hexagonal ordered Si0.5Sn0.5 [P-6m2, no. 187] (+2.25% biaxial strain in the (0001) plane, other dimensions held) was studied in r2SCAN (remark: doubtful: the gap is so narrow that the bands may be crossed or inverted), where its computed minimum direct band gap equals 0.127 eV.
Within GW (G0W0@PBE), wurtzite BN is found to have a computed minimum direct band gap of 10.26 eV. As measured, BN (hexagonal layered, P63/mmc) has a smallest direct gap of 6.36 eV (film, 300 K, photocurrent excitation spectroscopy).
zinc-blende GaAs [F-43m] (+2.25% shear strain between [110] and [001]) was studied in PBEsol, where its computed minimum direct band gap equals 0.290 eV. When unstrained GaAs (F-43m) is measured, the band gap is 1.43 eV (bulk).
tetragonal ordered Mg0.5Cd0.5S [P-4m2, no. 115] (+1% biaxial strain in the (001) plane) was studied in TPSS, where its computed minimum direct band gap equals 2.339 eV.
trigonal As2SrZn2 [P-3m1, no. 164] was studied in PBE, where its computed minimum direct band gap equals 0.410 eV.
tetragonal AsNaZn [P4/nmm, no. 129] (-2.25% biaxial strain in the (001) plane, other dimensions held) was studied in WC, where its computed minimum direct band gap equals 0.489 eV.
trigonal BaGeHSc [P3m1, no. 156] (on the lattice of BaAlGeH) was studied in LDA (VWN), where its computed minimum direct band gap equals 1.083 eV.
cubic GeS [Fm-3m, no. 225] was studied in PBEsol+SOC (remark: doubtful: the gap is so narrow that the bands may be crossed or inverted), where its computed minimum direct band gap equals 0.073 eV. In experiments on GeS (Pnma), the smallest direct gap is 1.6 eV (single crystal, room-temperature absorption).
tetragonal AlBP2 [P-4m2, no. 115] was studied in GW (G0W0@PBEsol), where its computed minimum direct band gap equals 1.274 eV.
Within mBJ, CaMg2Sb2 [P-3m1] is found to have a computed minimum direct band gap of 1.958 eV.
trigonal AlBN2 [P3m1, no. 156] (-2.25% uniaxial strain along [1-100]) was studied in GW (G0W0@PBE), where its computed minimum direct band gap equals 6.649 eV.
Within HSE06@PBE, wurtzite ZnO [P63mc] is found to have a computed minimum direct band gap of 2.578 eV. Experiment gives ZnO (P63mc) a band gap of 3.2 eV (300 K).
Within LDA, SnSi7 [I-42m] is found to have a computed minimum direct band gap of 0.531 eV.
cubic AsB [F-43m, no. 216] (+2.4% biaxial strain in the (111) plane, other dimensions held) was studied in GW (G0W0@PBEsol), where its computed minimum direct band gap equals 3.809 eV. As measured, unstrained AsB (F-43m) has a smallest direct gap of 4.12 eV (298 K, ellipsometry).
trigonal ordered Sc0.5Al0.5N [P3m1, no. 156] was studied in WC, where its computed minimum direct band gap equals 3.181 eV.
orthorhombic S2Si (+2.4% uniaxial strain along [100]) was studied in HSEsol, where its computed minimum direct band gap equals 4.062 eV.